Computed values

PET-OMat-S (machine-learned potential) predicts that BaIn2Al2 (No. 44) ((001) in-plane biaxial strain of +2.4%) has a V/N of 27.9 A^3/atom.
DFT (PBE) gives ordered Ta0.75Nb0.25Ru (No. 139) (external pressure of 4 GPa) a V/N of 15.8 A^3/atom.
DFT (PBE) predicts that ordered Si0.5Ge0.5 (No. 156) has a V/N of 22.1 A^3/atom.
rVV10 gives MoCrSe6 (No. 6) (external pressure of 1.5 GPa) a V/N of 26.9 A^3/atom.
PET-OMAD-S (machine-learned potential) predicts that CuSiSb2 (No. 123) has a V/N of 19.5 A^3/atom.
GFN1-xTB (tight binding) predicts that ordered Sn0.25Si0.75 (No. 160) has a V/N of 24.1 A^3/atom.
r2SCAN meta-GGA predicts that face-centered cubic platinum has a V/N of 15.3 A^3/atom. When it is measured, the volume is 15.08 Å³/atom (diffraction).
r2SCAN meta-GGA predicts that cubic perovskite potassium nickel trifluoride (No. 221) has a V/N of 12.7 A^3/atom.
MACE-MPA-0 (machine-learned potential) predicts that LiSbTe2 (No. 164) (-2% axial strain in the [0001] direction) has a V/N of 28.5 A^3/atom.
MACE-MPA-0 (machine-learned potential) gives RuNiSi2 (No. 4) (+1% axial strain in the [010] direction) a V/N of 12.2 A^3/atom.
DFT (PBEsol) predicts that BiRu2AsO6 (No. 146) (external pressure of 6 GPa) has a V/N of 11.1 A^3/atom.
CHGNet 0.3.0 (machine-learned potential) gives HfZr2N3 (No. 164) a V/N of 12.1 A^3/atom.
MEAM (force field) predicts that MnFeNi6 (No. 123) ((100) in-plane biaxial strain of +1%) has a V/N of 11.4 A^3/atom.
r2SCAN meta-GGA predicts that MoTaW2N4 (P2/m) (at 2.5 GPa) has a V/N of 10.2 A^3/atom.
DFT (PBE) predicts that Zn4SSe2Te (I-4) (+2.25% uniaxial strain along [100]) has a V/N of 24.2 A^3/atom.
SevenNet-l3i5 (machine-learned potential) gives B1 rubidium iodide (external pressure of 1 GPa) a V/N of 48.2 A^3/atom. As measured, RbI (Fm-3m) at ambient pressure has a volume of 49.47 Å³/atom (diffraction).
DFT (PBEsol) gives LiAsF6 (lithium hexafluoroarsenate) (No. 148) a V/N of 12.0 A^3/atom.
DFT (PBE) predicts that TiMoRu6 (No. 187) has a V/N of 14.3 A^3/atom.
PET-MAD-S 1.6 (machine-learned potential) gives ordered Sc0.8In0.2N (No. 166) ((10-10) in-plane biaxial strain of -0.75%) a V/N of 11.4 A^3/atom.
DFT (PBE) predicts that AgAl (No. 187) has a V/N of 16.9 A^3/atom. In the lab, AgAl (R-3m) shows a volume of 17.18 Å³/atom (diffraction).
PET-OMAD-S+D3(BJ) (machine-learned potential) predicts that In4Ga4SSe7 (P3m1) (at 4 GPa) has a V/N of 22.7 A^3/atom.
r2SCAN meta-GGA gives ordered Si1.5Ge0.5C (No. 8) a V/N of 13.2 A^3/atom.
PBE+SOC predicts that rock-salt germanium selenide (No. 225) has a V/N of 22.7 A^3/atom. When GeSe (Pnma) is measured, the volume is 22.57 Å³/atom (diffraction).
DFT-LDA gives TiMoC2 (No. 166) (external pressure of 9 GPa) a V/N of 9.5 A^3/atom.
r2SCAN meta-GGA gives MoGeSi (No. 107) a V/N of 14.2 A^3/atom.
DFT (PBE) predicts that Li2AgF3 (No. 12) has a V/N of 11.2 A^3/atom.
DFT (PBEsol) predicts that hydrophilite (calcium chloride) ((100) in-plane biaxial strain of -2%) has a V/N of 26.7 A^3/atom. Experimentally, unstrained CaCl2 (Pnnm) has a volume of 28.09 Å³/atom (diffraction).
r2SCAN+D3(BJ) predicts that 2H-silicon carbide (wurtzite-type initial configuration) has a V/N of 10.2 A^3/atom. In experiments on it, the volume is 10.34 Å³/atom (diffraction).
SevenNet-l3i5+D3(BJ) (machine-learned potential) gives P2O5 (Fdd2) a V/N of 12.6 A^3/atom. As measured, it has a volume of 12.45 Å³/atom (diffraction).
DFT (PBE) predicts that CoPtPdMn (No. 47) (-0.8% axial strain in the [010] direction) has a V/N of 13.9 A^3/atom.
DFT-LDA predicts that L12 TiZn3 (+1% axial strain in the [110] direction) has a V/N of 13.9 A^3/atom. Measurements on unstrained TiZn3 (Pm-3m) find a volume of 15.20 Å³/atom (diffraction).
PET-OMat-S (machine-learned potential) gives ZrNbN2 (P4/mmm) a V/N of 11.6 A^3/atom.